At the r2SCAN level, NiB (nickel boride) (space group Pnma, No. 62) shows an average volume per atom of 7.9 Å^3/atom. Experiment gives NiB (Cmcm) a volume of 8.02 Å³/atom (diffraction).

According to r²SCAN+rVV10, LaY2ScSe6 (lanthanum yttrium scandium selenide) (space group R3, No. 146) has a conduction-band density-of-states effective mass of 4.9 m0, an effective density of states for electrons at T = 300 K of 2.8e+20 per cm³, an energy separation to the next conduction band of 0.02 eV, a valence-band hole effective mass of 1.0 m0, a mdh* of 0.93 m0 and a 300 K effective density of valence-band states NV of 2.2e+19 per cm³.